First-principles data

| formula | space group | case | functional | remark | theoretical energy band gap [eV] | lab value |
|---|---|---|---|---|---|---|
| V₂AgCuO₆ | R3, #146 | - | PBE0 | doubtful: it relaxed to a cell whose proportions differ from the given one's by over 8% | 2.96 | - |
| HfZrSi<sub>2</sub>As<sub>2</sub> | P4mm | - | HSE06 hybrid DFT | - | 0.00 | - |
| Pt3Te4Se2 | R3 | - | HSE06+D3(BJ) | - | 0.00 | - |
| NbWSSe<sub>3</sub> | P3m1 | - | r2SCAN+rVV10 | - | 0.00 | - |
| Sr2MgS3 | P-3m1 | on the lattice of Ca2MgS3 | LMBJ | - | 3.24 | - |
| TiV5C3 | R3 | - | r2SCAN meta-GGA | - | 0.00 | - |
| Ga2AlN3 | I-4m2 | -0.8% uniaxial strain along [110] | TASK | - | 3.59 | Ga2AlN3 (alloy, P63mc): band gap = 4.09 eV (film, photoluminescence peak) |
| CrB-type vanadium monoboride | - | biaxial ε<sub>∥</sub> = +1.2%, (100) plane | r2SCAN meta-GGA | - | 0.00 | unstrained VB (Cmcm): band gap = 0 eV (metallic, no gap) |